Calculated properties

1. W2ReC3 (10-10) surface in P-6m2, #187: r2SCAN surface energy γ 3.53 J m-2
2. alpha-tin(II) telluride, temperature: 300, bands: hse06, carriers: holes, doping: 19: phonons at Γ and the response to a field (r²SCAN) static dielectric constant used in AMSET 176.3, polar phonon effective energy ħω_eff 15 meV
3. Ca8Cr3IrV4O24 in P-1, #2: r²SCAN+U magnetic moment per atom 0.00 μ_B/atom
4. vulcanite copper(II) telluride in Pmmn, #59: r²SCAN+D4 E_form -0.06 eV per atom; vs measured: formation enthalpy -23.5 kJ/mol (give or take 0.016, at 298 K, from the electromotive force of cells)
5. NaTaWSi4O14 in Pc, #7: r2SCAN D_calc 4.08 g/cm^3, ΔE vs. competing phases 36 meV atom⁻¹, E_coh 6.42 eV per atom
6. CuPt-type In0.5Al0.5P: r2SCAN shear modulus μ 42 GPa, Young's modulus E 106 GPa
7. CsB3Se5 in P21/c, gap: HSE06, wavelength: 589, thickness: 500: r²SCAN with independent particles and HSE06's gap, at 589 nm n at 589 nm (for ħω < direct Eg) 2.40, birefringence Δn at 589 nm for a photon energy below the direct gap 0.067
8. SrCa2Al2Ge2 in Immm, #71: r2SCAN shear modulus μ 38 GPa, Young's modulus E 91 GPa
9. rock-salt cesium hydride in Fm-3m, #225: r²SCAN+rVV10 magnetic moment per atom 0.00 μ_B/atom
10. Mg5SiSb2 in R-3m: r²SCAN+rVV10 volume 24.1 Å³ per atom
11. NiTa2O6 in Pbcn: r²SCAN+U D_calc 8.50 g/cm^3, ΔE vs. competing phases -35 meV atom⁻¹
12. Mg2NiO3 in C2/m, #12: r²SCAN+U bulk modulus B0 181 GPa